DFT results

DFT-LDA predicts that Sc3GaO6 (space group R3, #146) has a calculated energy band gap of 4.35 eV.
DFT-LDA predicts that WTiSe2Te2 (space group P-6m2) (+1.5% biaxial strain in the (0001) plane) has a calculated energy band gap of 0.00 eV.
DFT-LDA predicts that MgTi (space group R-3m, #166) has a calculated energy band gap of 0.00 eV.
MACE-MPA-0+D3(BJ) (machine-learned potential) gives ordered LaTa0.5Nb0.5O4 (space group P2, #3) a G_Hill of 57.76 GPa, a polycrystalline Young's modulus (Hill) of 152.2 GPa, a Poisson's ratio from the Hill-averaged bulk and shear moduli of 0.317, a polycrystalline longitudinal sound velocity of 5.630 km/s, a polycrystalline shear wave velocity of 2.912 km/s and an elastic-constant Debye temperature T_D of 404.6 K.
PET-OMat-S (machine-learned potential) gives CoPtPdNi (space group Pmmm) a formation energy from the elements of -0.02 eV atom⁻¹.
DFT (PBEsol) gives wurtzite ZnO (space group P63mc) (-1.5% uniaxial strain along [11-20]) a calculated E_g^dir of 0.672 eV. When unstrained ZnO (hexagonal, P63mc) is measured, the band gap is 3.3 eV.
DFT (PBE) predicts that BiScN2 (space group C2/m, #12) has a CBM effective mass of 0.42 m_e.
r2SCAN meta-GGA gives a sheet of GeSe (+2.25% uniaxial strain along a shortest lattice vector) a VBM depth below vacuum of 4.50 eV.
DFT (PBEsol) predicts that HfSi2 (space group Fm-3m, #225) has an average DOS within approximately ±0.2 eV of the Fermi level of 0.732 states/eV per atom, a ⟨v_F⟩ of 4.486 10⁵ m/s and a relative energy E_rel (reference: Cmcm structure) of 867.2 meV atom⁻¹.
DFT (PBEsol) gives SrPbTi2O6 (space group Pmm2, #25) (ε_biax = +1.6% in the (100) plane) a maximum first-shell Pb–neighbour separation r_max of 2.550 angstrom and a strain along the (100) plane normal of -1.022 %.
HSE06 hybrid DFT gives beta-HgS (space group F-43m, #216) a calculated energy band gap of 0.32 eV. As measured, HgS (F-43m) has an optical gap of 0.54 eV (film, absorption edge from transmission and reflection).
DFT (PBEsol) predicts that Mg6CdO7 (space group R-3m, #166) has a formation energy from the elements of -2.50 eV atom⁻¹.
DFT (PBEsol) gives In2PbP2 (space group Cmcm) a cell volume per atom of 24.3 Å^3/atom.
DFT (PBE) gives Li2IrOsO6 (space group R-3, #148) (ε_biax = -2% in the (0001) plane) a cell volume per atom of 9.9 Å^3/atom.
DFT (PBEsol) predicts that Zn4As3 (space group R-3m, #166) has a cell volume per atom of 17.5 Å^3/atom.
HSE06@PBE gives BaAlAsO3F2 (space group P-62c, #190) a calculated energy band gap of 3.47 eV.
PBE+D3(BJ) predicts that MoTaS2Se2 (space group P-6m2, #187) has an average DOS within approximately ±0.2 eV of the Fermi level of 0.449 states/eV per atom.
DFT (PBE) predicts that La2MnAlO6 (space group P4/mmm, #123) (P = 2.5 GPa) (remark: doubtful) has a total magnetic moment per atom of 0.35 μB per atom.
SevenNet-l3i5 (machine-learned potential) gives NbSe2F (space group P4/mmm) (remark: without LO-TO splitting) a maximum zone-center phonon frequency (no LO-TO splitting) of 486 1/cm.
r2SCAN meta-GGA gives Sn4CSi3 (space group Pmm2, #25) a formation energy from the elements of 0.43 eV atom⁻¹.
r2SCAN meta-GGA predicts that LaScBr4Cl2 (space group Pm, #6) (+0.75% [001] uniaxial strain) has a strain energy E_s of 0.052 meV atom⁻¹ and a stress along the uniaxial loading direction (positive for tension) of 0.060 GPa.
r2SCAN meta-GGA gives delta-WN an average DOS within approximately ±0.2 eV of the Fermi level of 0.494 states/eV per atom and a ⟨v_F⟩ of 7.288 10⁵ m/s.
DFT (PBEsol) predicts that AgAl3 (space group Cmmm, #65) (+0.8% [010] uniaxial strain) has a cell volume per atom of 16.3 Å^3/atom.
DFT (PBEsol) predicts that Pb2CO3Br2 (space group P4/mbm, #127) (P = 2.5 GPa) has a cell volume per atom of 18.5 Å^3/atom. Experimentally, Pb2CO3Br2 (P4/mbm) at ambient pressure has a volume of 19.67 Å³/atom (diffraction).
PBE+D3(BJ) gives Heusler LuCu2In a cell volume per atom of 16.9 Å^3/atom. In the lab, it shows a volume of 17.24 Å³/atom (diffraction).
SCAN gives H2TeO4 (space group P212121) a calculated energy band gap of 2.17 eV.
DFT (PBEsol) gives corundum-type Ti2O3 (space group R-3c, #167) an average DOS within approximately ±0.2 eV of the Fermi level of 0.556 states/eV per atom.
r2SCAN meta-GGA predicts that HfGeZrTiO8 (space group I-4) has a cell volume per atom of 10.5 Å^3/atom.
PET-OMat-S (machine-learned potential) gives NbP (space group P-6m2, #187) a cell volume per atom of 16.2 Å^3/atom.
Stillinger-Weber (force field) gives ordered HgS0.2Se0.4Te0.4 (space group R3m, #160) a K_0 of 49 GPa.
DFT (PBEsol) gives W3Mo2 (space group Fmmm) (-1% biaxial strain in the (001) plane) a maximum first-shell W–neighbour separation r_max of 2.742 angstrom and a strain along the (001) plane normal of 0.844 %.
SCAN predicts that CaZn2P2 (space group P-3m1, #164) (ε_biax = +2% in the (0001) plane) has a hole eff. mass (directional harmonic avg.) of 0.292 m_e, a strain energy E_s of 7.982 meV atom⁻¹ and an average in-plane stress (σ_xx + σ_yy)/2 (tensile > 0) of 3.379 GPa.